DFT results

crystal, space group, system, theory, result, experiment
Mn5FeSi2, #38, -, r2SCAN, volume 12.5 Å³ per atom, -
In3GaTe2Se2, -, "sheet, +2% uniaxial strain in its plane, at right angles to a shortest lattice vector, other dimensions held", HSE06, valence band maximum below the vacuum level 6.07 eV, -
L10 CoPt, P4/mmm, at 4.5 GPa, PBEsol, density of electronic states g(E) within roughly 0.2 eV on either side of the Fermi level 1.086 states/eV per atom; average band velocity magnitude at E_F 3.951 10⁵ m/s; spin polarization ratio near the Fermi energy -60.08 %; largest on-site spin moment 1.794 μ_B; intraband plasma frequency ω_p (isotropic average) 7.166 eV; ab-plane unscreened plasma frequency 7.385 eV, "CoPt (P4/mmm): ordered moment = 1.7 μB (for Co, on a powder)"
AsSbSe2Te, -, sheet, r2SCAN+D4, electron affinity (EA) 4.72 eV, -
In4TeSeS2, #6, -, PBEsol, cell parameter a 4.580 Å; lattice parameter b 4.114 Å; unit-cell parameter c 10.99 Å; crystal density 5.851 g/cc; mean distance to the closest neighbouring atom 2.603 Å; conventional unit cell angle β 90.50 deg, -
Sn2BiTaO6, #25, -, r2SCAN+rVV10, crystal density 7.494 g/cc; mean distance to the closest neighbouring atom 2.052 Å; cell parameter a 3.844 Å; lattice parameter b 7.930 Å; unit-cell parameter c 5.257 Å; average nearest-neighbor distance at the 6-coordinate Sn site 2.508 Å, -
InTe-II, -, -, r2SCAN, density of electronic states g(E) within roughly 0.2 eV on either side of the Fermi level 0.473 states/eV per atom; average band velocity magnitude at E_F 9.565 10⁵ m/s, -
Cd2SSe, #156, (0001) plane strained biaxially by +0.75%, Stillinger-Weber (force field), lowest zone-centre optic mode frequency (negative when imaginary) 84.47 cm-1, -